DFT results

## rhombohedral PtCu<sub>4</sub> (R-3m, no. 166), (0001) plane strained biaxially by +0.5%
DFT-PBEsol results
V/N: 12 Å³ per atom

## tetragonal NaBiTi<sub>2</sub>O<sub>6</sub> (P4mm, no. 99)
DFT-PBEsol results
V/N: 12 Å³ per atom

## cubic FePb<sub>2</sub>TaO<sub>6</sub> (Fm-3m, no. 225)
PET-OMat-S (machine-learned potential) results
V/N: 13 Å³ per atom

## tetragonal ordered AlAs<sub>0.5</sub>Sb<sub>0.5</sub> (P-4m2, no. 115)
DFT (LDA) results
V/N: 25 Å³ per atom

## orthorhombic WSnS<sub>2</sub>Te<sub>2</sub> (Imm2, no. 44)
LAK results
V/N: 31 Å³ per atom

## trigonal ordered ZnSe<sub>0.5</sub>Te<sub>0.5</sub> (P3m1, no. 156)
SevenNet-0 (machine-learned potential) results
V/N: 27 Å³ per atom

## BaY2CuO5 (Immm)
DFT-PBE results
V/N: 14 Å³ per atom
observed: BaY2CuO5 (Pnma): volume = 13.65 Å³/atom (diffraction)

## monoclinic Ag<sub>3</sub>Cu<sub>3</sub>Sn<sub>2</sub> (Pm, no. 6), -1.5% strain applied along the [010] axis
DFT (LDA) results
V/N: 16 Å³ per atom

## rhombohedral InAlO<sub>3</sub> (R3, no. 146), (0001) plane strained biaxially by +0.75%
MACE-MPA-0 (machine-learned potential) results
V/N: 11 Å³ per atom

## rhombohedral Sb<sub>2</sub>STe<sub>2</sub> (R3m, no. 160), at 1.5 GPa
PET-OMat-S+D3(BJ) (machine-learned potential) results
V/N: 28 Å³ per atom

## rhombohedral RbLuSe<sub>2</sub> (R-3m, no. 166), -3% strain applied along the [0001] axis
SevenNet-0+D3(BJ) (machine-learned potential) results
V/N: 28 Å³ per atom
observed: unstrained RbLuSe2 (R-3m): volume = 29.06 Å³/atom (153 K, diffraction)

## Pd (Fm-3m)
AM05 results
V/N: 14 Å³ per atom
observed: volume = 14.71 Å³/atom (diffraction)

## tetragonal ordered CdS<sub>0.6</sub>Se<sub>0.4</sub> (I-4m2, no. 119)
Stillinger-Weber (force field) results
V/N: 26 Å³ per atom

## cubic ZnS
PW91 results
V/N: 20 Å³ per atom
observed: volume = 19.84 Å³/atom (diffraction)

## cubic perovskite PbSnO<sub>3</sub>
MACE-MPA-0 (machine-learned potential) results
V/N: 14 Å³ per atom
observed: PbSnO3 (Fd-3m): volume = 15.39 Å³/atom (diffraction)

## monoclinic Cu<sub>2</sub>In<sub>2</sub>S<sub>3</sub>Se (C2, no. 5), +1% strain applied along the [010] axis
DFT-PBE results
V/N: 23 Å³ per atom

## cubic Sr<sub>2</sub>GaSbO<sub>6</sub> (Fm-3m, no. 225), (110) plane strained biaxially by +2%
PET-MAD-S 1.6+D3(BJ) (machine-learned potential) results
V/N: 12 Å³ per atom

## trigonal SrCu<sub>2</sub>As<sub>2</sub> (P-3m1, no. 164), (0001) plane strained biaxially by +1.2%
CHGNet 0.3.0 (machine-learned potential) results
V/N: 21 Å³ per atom

## monoclinic Sb<sub>6</sub>Se<sub>2</sub>Te<sub>7</sub> (C2/m, no. 12)
PET-OMat-S+D3(BJ) (machine-learned potential) results
V/N: 31 Å³ per atom

## rhombohedral CdHgSSe (R3m, no. 160)
MACE-MPA-0+D3(BJ) (machine-learned potential) results
V/N: 27 Å³ per atom

## orthorhombic Ge<sub>2</sub>SiN<sub>4</sub> (Imma, no. 74), (001) plane strained biaxially by -3%
DFT-PBE results
V/N: 9 Å³ per atom

## thortveitite-type In<sub>2</sub>Si<sub>2</sub>O<sub>7</sub>
MACE-MPA-0 (machine-learned potential) results
V/N: 12 Å³ per atom
observed: volume = 11.89 Å³/atom (300 K, diffraction)

## Sn3S2Te (I4/mmm)
DFT-PBE results
V/N: 28 Å³ per atom

## hexagonal NaAuTe (P6<sub>3</sub>/mmc, no. 194), -1% strain applied along the [0001] axis
DFT-PBE results
V/N: 27 Å³ per atom
observed: unstrained NaAuTe (P63/mmc): volume = 25.54 Å³/atom (diffraction)

## tetragonal Hf<sub>2</sub>ZrTiO<sub>8</sub> (I-42m, no. 121), +2% strain applied along the [110] axis
DFT-r2SCAN results
V/N: 11 Å³ per atom

## hexagonal ordered Ta<sub>0.25</sub>Nb<sub>0.75</sub>N (P-6m2, no. 187), +0.75% strain applied along the [0001] axis
DFT-PBEsol results
V/N: 11 Å³ per atom

## TaO2F (P42/mmc), at 1.5 GPa
DFT-PBE results
V/N: 15 Å³ per atom

## HfNbO₄ (R3̄m, #166), under uniaxial strain of +2.4% in the [0001] direction
CHGNet 0.3.0 (machine-learned potential) results
V/N: 11 Å³ per atom

## orthorhombic LaCoO<sub>3</sub> (Imma, no. 74), spin-polarized, FM
DFT-PBE results
V/N: 11 Å³ per atom
observed: LaCoO3 (Pm-3m): volume = 11.15 Å³/atom (diffraction)

## C15 CaAl2 (Fd-3m)
DFT-r2SCAN results
V/N: 21 Å³ per atom
observed: volume = 21.49 Å³/atom (diffraction)

## trigonal PtSeTe (P3m1, no. 156), -2.4% strain applied along the [11-20] axis
MACE-MPA-0 (machine-learned potential) results
remark: doubtful: it relaxed to a cell whose proportions differ from the given one's by over 8%
V/N: 24 Å³ per atom

## trigonal Sn<sub>2</sub>TiS<sub>3</sub>Se<sub>3</sub> (P3m1, no. 156)
optB88-vdW results
V/N: 24 Å³ per atom